Sr$_2$PtPd$_3$ (R$\bar{3}$m) (ε$_{biax}$ = +1.6% in the (10$\bar{1}$0) plane) was studied in r2SCAN+SOC, where its computed band gap equals 0.00 eV. SrFe$_2$PAs (I4mm) was studied in LAK, where its computed band gap equals 0.00 eV. PtCl3I (C2/m, monoclinic) (+1.2% biaxial strain in the (001) plane) was studied in LC-ωPBE+SOC, where its computed band gap equals 5.85 eV. Y$_2$RuCo$_3$ (R$\bar{3}$m) (constrained to the Sc$_2$RuCo$_3$ lattice) was studied in HISS, where its computed band gap equals 0.00 eV. Within DFT-LDA, Hg2CuTi-type Ti$_2$CoSi (constrained to the Ti$_2$CoGa lattice) is found to have a computed band gap of 0.00 eV. AgTlGeH6 (P312) was studied in r2SCAN meta-GGA, where its computed band gap equals 0.00 eV. Zr$_3$SSe$_5$ (P3m1) (constrained to the Sn$_3$SSe$_5$ lattice) was studied in r2SCAN+D3(BJ), where its computed band gap equals 0.76 eV. Within rev-vdW-DF2, Sc2HfIr3 (P2/m) is found to have a computed band gap of 0.00 eV. B2 CoGa (ε$_{biax}$ = +2% in the (111) plane) was studied in DFT (PBEsol), where its computed band gap equals 0.00 eV. Within r2SCAN+SOC, Ti4SiGe3 (Cm) is found to have a computed band gap of 0.00 eV. Within DD-RSH-CAM, Rb2NaLuF6 (I4/m) is found to have a computed band gap of 13.27 eV. MgCdSn$_2$P$_2$As$_2$ (P1) was studied in HSE06 hybrid DFT, where its computed band gap equals 1.22 eV. Zr$_2$NbC$_3$ (I4/mmm) was studied in HSE06 hybrid DFT, where its computed band gap equals 0.00 eV. Within HSE06 hybrid DFT, In$_2$GaAs$_2$Sb (P$\bar{3}$m1) is found to have a computed band gap of 0.00 eV. Within PBEsol+DMFT, Hf3VN4 (Pmmm) (on the lattice of Hf3TiN4) is found to have a computed band gap of 0.00 eV. Mg$_3$Sc$_3$Au$_2$ (P$\bar{6}$2m) (constrained to the Mg$_3$Sc$_3$Rh$_2$ lattice) was studied in optB88-vdW, where its computed band gap equals 0.00 eV. Ca$_5$B$_3$O$_9$F (Cm) was studied in DFT-LDA, where its computed band gap equals 4.10 eV. CuAgGaAlO$_4$ (I$\bar{4}$) was studied in GAM, where its computed band gap equals 0.00 eV. Within HSE06 hybrid DFT, Mn$_2$N (P6$_3$/mmc) (ε$_{biax}$ = +1.2% in the (0001) plane) is found to have a computed band gap of 0.00 eV. Ga$_2$SSe$_2$ (Cc) was studied in HSE06 hybrid DFT, where its computed band gap equals 2.62 eV. Experimentally, unstrained LaVO4 (monoclinic monazite, P21/c) has a band gap of 3.4 eV (powder, 300 K, diffuse reflectance). Within HSE06 hybrid DFT, tetragonal LaVO$_4$ (+2% uniaxial deformation along [001]) is found to have a computed band gap of 4.46 eV. Sr$_2$GeSiN$_4$ (I$\bar{4}$) was studied in DFT (PBEsol), where its computed band gap equals 3.40 eV. Na$_2$HgSiS$_4$ (I$\bar{4}$2m) (-4.5% uniaxial deformation along [110]) was studied in HSE06 hybrid DFT, where its computed band gap equals 2.32 eV. Within LC-ωPBE, Sn$_2$Ge$_2$STe$_3$ (R3m) is found to have a computed band gap of 4.61 eV. Within PBEsol+DMFT, CoAg5 (Cmmm) (on the lattice of PtAg5) is found to have a computed band gap of 0.00 eV. Al$_2$PSb (R3m) (at a pressure of 2 GPa) was studied in DFT (PBEsol), where its computed band gap equals 0.32 eV. Cu$_2$PdZn$_4$ (I4/mmm) (constrained to the Ir$_2$PdZn$_4$ lattice) was studied in HSE06 hybrid DFT, where its computed band gap equals 0.00 eV. CsSrBiBr$_6$ (P312) (ε$_{biax}$ = +0.8% in the (11$\bar{2}$0) plane) was studied in r2SCAN+D4, where its computed band gap equals 4.05 eV. When SnS2 (P-3m1) is measured, the band gap is 2.1 eV (berndtite). Within DD-r2SCANH, berndtite (SnS$_2$) (P$\bar{3}$m1) is found to have a computed band gap of 2.65 eV. Within HSE06 hybrid DFT, BaPbF$_6$ (R$\bar{3}$m) is found to have a computed band gap of 5.31 eV. MoHfFeAl (P4mm) was studied in MS2, where its computed band gap equals 0.00 eV. PbSi5 (C2/m) (+1.2% biaxial strain in the (001) plane) was studied in HSE06 hybrid DFT, where its computed band gap equals 0.64 eV.